Crystal & Space group & Case & Theory & Remark & Result & measured \\
\hline
rhombohedral Ge4Si & No. 166 & biaxially strained by -1% in the (11-20) plane & r²SCAN & - & volume per atom 22 Å³/atom & - \\
tetragonal Ba2Nb5O9 & No. 123 & biaxially strained by +2% in the (001) plane & PET-OMat-S (machine-learned potential) & - & volume per atom 14 Å³/atom & unstrained Ba2Nb5O9 (P4/mmm): volume = 13.29 Å³/atom (diffraction) \\
monoclinic MoSeTe5V2 & No. 8 & - & vdW-DF-cx & - & DOS within ~0.2 eV of EF 0.691 states/eV per atom; DOS spin polarization near EF -37.77 %; largest on-site spin moment 0.778 μ_B & - \\
triclinic Cl6Li2MnPb & No. 2 & uud spin arrangement & r²SCAN & - & magnetic moment 0.2 μB per atom & - \\
trigonal AsPZn & No. 156 & - & HSE & - & DOS within ~0.2 eV of EF 0.248 states/eV per atom; Fermi-surface average of vF 10.53 10⁵ m/s & - \\
orthorhombic HgS2TeZn2 & No. 44 & - & GGA-PBEsol & without LO-TO splitting & highest Γ-point phonon frequency 306 cm^-1 & - \\
rhombohedral C & No. 166 & under uniaxial strain of +0.5% in the [0001] direction & vdW-DF3-opt1 & - & volume per atom 9 Å³/atom & unstrained C (Fd-3m): volume = 5.67 Å³/atom (293 K, diffraction) \\
Zr2N2Te & Immm & - & GGA-PBEsol & without LO-TO splitting & highest Γ-point phonon frequency 622 cm^-1 & - \\